Simulation summary

crystal & space group & system & theory & atomic volume [Å³/atom] & measured \\
\hline
ZrW2TaSi8 & C222 & - & PBE & 14.7 & - \\
InGa3Al2N6 & R3 & -3% biaxial strain in the (0001) plane & PET-OMAD-S (machine-learned potential) & 11.2 & - \\
MgZnNI & R3m & at p = 8 GPa & PBE+D3(BJ) & 15.3 & - \\
Ti2Pt2SiGe & P-4m2 & (001) biaxial strain, ε = +1.6% & PET-OMat-S (machine-learned potential) & 17.7 & - \\
3C-SiC & - & uniaxially strained by +3.6% along [110] & MACE-MPA-0 (machine-learned potential) & 10.8 & unstrained SiC (F-43m): volume 10.35 Å³/atom (diffraction) \\
Ti3WIrCu5 & Amm2 & at 2 GPa & LDA & 13.0 & - \\
zirconium vanadium ruthenium silicide ZrVRuSi2 & I-4m2 & - & PBEsol & 15.1 & - \\
hafnium tin oxide HfSn3O8 & Pm & - & SevenNet-l3i5 (machine-learned potential) & 19.0 & - \\
barium zirconium tin oxide Ba2ZrSnO6 & Fm-3m & - & WC & 14.5 & - \\
SnGe5N8 & Pm & (001) biaxial strain, ε = -3.6% & PBEsol & 12.4 & - \\
Nb4CN3 & Cmmm & - & LAK & 11.2 & - \\
lanthanum palladium arsenide LaPd2As2 & I4/mmm & - & SevenNet-0 (machine-learned potential) & 20.0 & - \\
copper manganese antimonide CuMnSb & I-4m2 & - & PBEsol & 17.8 & - \\
gold copper iodide AuCu5I6 & P3m1 & (11-20) biaxial strain, ε = +1% & GFN1-xTB (tight binding) & 30.9 & - \\
cadmium zinc telluride Cd5ZnTe6 & P3m1 & (11-20) biaxial strain, ε = +0.75% & PET-OMAD-S (machine-learned potential) & 33.5 & - \\
PbSn9 & C2 & - & PET-OMat-S (machine-learned potential) & 29.0 & - \\